First-principles data

crystal; space group; case; functional; remark; result; lab value
In5PAs2Sb2; R3m; -; r²SCAN; -; heat of formation -0.29 eV/atom; -
SnGe2N4; R3m; -; PBE0@PBE; -; theoretical lowest direct bandgap 2.502 eV; -
ZrTiWSi6; P2; -1.5% biaxial strain in the (001) plane; PET-OMAD-S (machine-learned potential); -; average volume per atom 14.0 A^3/atom; -
MnWO4; Cmmm; -; r²SCAN; -; "density of electronic states g(E) within roughly 0.2 eV on either side of the Fermi level 0.244 states/eV per atom; DOS spin polarization near EF 61.22 %; largest on-site spin moment 3.919 μ_B"; MnWO4 (P2/c): ordered moment = 4.6 μB (for Mn, at a low temperature, by neutron powder diffraction, on a polycrystal)
Li2Al2Se3Te; C2; -; PET-MAD-S 1.6+D3(BJ) (machine-learned potential); -; "arithmetic mean of the Voigt and Reuss shear moduli 19.10 GPa; isotropic Young's modulus in the Voigt–Reuss–Hill (VRH) scheme 48.98 GPa"; -
SnNa2TeO6; R-3; -; PBEsol; doubtful; mean high-frequency relative permittivity 4.424; -
NaMgP; P4/nmm; -; PBEsol; -; K0 40 GPa; -
BaSrTi2O6 (BST 50/50); Cm; (001) biaxial strain, ε = +3%; r²SCAN; -; theoretical lowest direct bandgap 3.162 eV; BaSrTi2O6 (alloy, Pm-3m): smallest direct gap = 3.96 eV (film, optical transmittance)